First-principles data

Ca6ZnGa (I4/mmm), (100) surface, 10.5 Å film by HSE06 => calculated energy band gap 0.0 eV
Mg2SiO4 (Fddd), (010) surface, 11.6 Å film by optB88-vdW => calculated energy band gap 3.8 eV [measured: bulk Mg2SiO4 (Pnma): optical gap 8.4 eV (optical absorption and reflectivity)]
Co2Ge3, (010) film, about 10 Å thick, with Al for the outermost Ge by LDA => calculated energy band gap 0.0 eV
(010)-oriented InSn3Bi surface (P21/m), thickness t = 8.0 Å by HSE06 => calculated energy band gap 0.0 eV